Calculated properties

Formula  Space group  experiment  Theory  Mean atomic volume [Å³/atom]
GaAs  Cmc2$_{1}$  GaAs (F-43m): volume = 22.59 Å³/atom (diffraction)  PBEsol+D3  22.8
Ga2AlNP2  Imm2  -  PET-MAD-S 1.6 (machine-learned potential)  16.7